First-principles data

Task: estimate the r2SCAN+U result for K2Mn2V9O17 (space group P1).
Answer: volume 12.3 Å³/atom

Task: estimate the r2SCAN result for trigonal KNaHgTe2 (space group P3m1, trigonal).
Answer: formation energy -0.82 eV/atom

Task: estimate the r2SCAN+rVV10 result for tetragonal KNi4Se3 (space group P4/mmm, tetragonal).
Answer: largest atomic moment 0.07 μB, magnetisation 0.03 T and size of the spin polarisation at Fermi level 2 %

Task: estimate the r2SCANh result for monoclinic LiAs5O12 (space group P21/m, monoclinic).
Answer: formation energy -1.33 eV/atom

Q: What does r2SCANh give for rhombohedral AlCrO3 (space group R3c, rhombohedral)?
A: The band gap by r2SCANh is 4.21 eV and the excess of the least direct gap over the band gap by r2SCANh is 0.03 eV.

Q: What does PBE give for tetragonal CsCuWSe4 (space group I-4, tetragonal)?
A: The formation energy is -0.63 eV/atom.

Task: estimate the r2SCAN+rVV10 result for (H3O)2LiAl3F12 (space group R-3m).
Answer: magnetic moment 0.00 μB/atom

Q: What does r2SCAN+U give for KMnF4 (space group Cmc21) (element: K)?
A: The energy above rivals once emptied of K is 7 meV per atom.

Task: estimate the r2SCAN result for cubic Cu3AsS4 (space group P-43m, cubic).
Answer: volume 18.2 Å³/atom
In the lab, Cu3AsS4 (Pmn21) shows a volume of 18.27 Å³/atom (diffraction).

Task: estimate the HSE06 result for orthorhombic SrAl2Se4 (space group Ama2, orthorhombic).
Answer: computed least direct gap 4.01 eV

Task: estimate the r2SCAN result for ZrFe5 (space group P6/mmm).
Answer: formation energy -0.03 eV/atom

Q: What does r2SCAN+U give for monoclinic K2MnRuO4 (space group P2/m, monoclinic)?
A: The density is 4.73 g/cm³ and the energy above competing phases is 58 meV/atom.

Q: What does PBE give for tetragonal Ti2CrH6 (space group I4/mmm, tetragonal)?
A: The density is 4.28 g/cm³, the energy above competing phases is 10 meV/atom, the cohesive energy is 3.46 eV/atom and the states at Fermi level is 0.40 per eV per atom.

Task: estimate the r2SCAN result for orthorhombic ordered Rb0.25Li0.75Br (space group Pmn21, orthorhombic).
Answer: volume 29.9 Å³/atom

Task: estimate the HSE06 result for trigonal AlGeSe (space group P-3m1, trigonal).
Answer: computed band gap 1.14 eV

Q: What does r2SCAN+U give for orthorhombic K2MnTiCl6 (space group Pmc21, orthorhombic)?
A: The magnetic moment is 0.00 μB/atom.

Task: estimate the r2SCAN+rVV10 result for rhombohedral CsTlO2 (space group R-3m, rhombohedral).
Answer: computed band gap 1.45 eV

Q: What does r2SCAN give for LaTh4Sb12 (space group Im-3)?
A: The density is 6.65 g/cm³, the energy above competing phases is 513 meV/atom, the cohesive energy is 3.75 eV/atom and the states at Fermi level is 0.46 per eV per atom.

Task: estimate the r2SCAN fit to orders, Monte Carlo result for hexagonal Ni3Fe2TeO9 (space group P63cm, hexagonal) (transition: Curie).
Answer: Curie temperature by the fit to orders 251 K

Task: estimate the PBE result for La2Cu2Tl (space group P4/mbm).
Answer: volume 24.9 Å³/atom

Q: What does r2SCAN give for MnP-type iron arsenide (space group Pnma, orthorhombic)?
A: The lead of parallel spins with both orders on one structure is -172.8 meV per magnetic atom, the change of the lead of parallel spins for each 1% more volume is 1.05 meV per magnetic atom and the size of the moments with parallel spins over that in the opposed order is 0.98.

Q: What does r2SCAN+rVV10 give for tetragonal Fr2GeRnF6 (space group I4/mmm, tetragonal)?
A: The density is 6.19 g/cm³ and the energy above competing phases is 35 meV/atom.

Task: estimate the PBE result for orthorhombic Ta2ReB3 (space group Cmcm, orthorhombic).
Answer: magnetic moment 0.00 μB/atom

Q: What does r2SCAN give for orthorhombic K2PdBr3F (space group Amm2, orthorhombic)?
A: The electronic permittivity by r2SCAN is 3.25.

Q: What does PBE give for rhombohedral HfNb2O7 (space group R-3m, rhombohedral)?
A: The magnetic moment is 0.00 μB/atom.

Q: What does r2SCAN+U with independent particles and HSE06's gap give for orthorhombic yttrium manganite (gap: HSE06, wavelength: 589, thickness: 500)?
A: The spread of the onset of absorption between polarisations is 0.29 eV, the absorption coefficient at 589 nm is 0.02 per μm, the limiting solar efficiency of a film 500 nm thick is 6.7 % and the electronic permittivity by independent particles is 4.97.

Task: estimate the r2SCAN result for monoclinic Sr7S2Br10 (space group Pm, monoclinic).
Answer: computed band gap 3.37 eV

Task: estimate the r2SCAN+rVV10 result for rhombohedral Ga4SnTeSe4 (space group R3m, rhombohedral).
Answer: formation energy -0.55 eV/atom

Task: estimate the r2SCAN result for hexagonal MnNiIn (space group P63/mmc, hexagonal).
Answer: magnetic moment 1.39 μB/atom

Q: What does PBE give for cubic Ho3Au3Sb4 (space group I-43d, cubic)?
A: The density is 10.73 g/cm³ and the energy above competing phases is -51 meV/atom.

Q: What does r2SCAN give for orthorhombic La3Os (space group Pnma, orthorhombic)?
A: The density is 8.04 g/cm³, the energy above competing phases is 21 meV/atom, the cohesive energy is 5.14 eV/atom and the states at Fermi level is 1.11 per eV per atom.

Task: estimate the r2SCAN+rVV10 result for tetragonal Th2N2Te (space group I4/mmm, tetragonal).
Answer: shear modulus 45 GPa and Young's modulus 115 GPa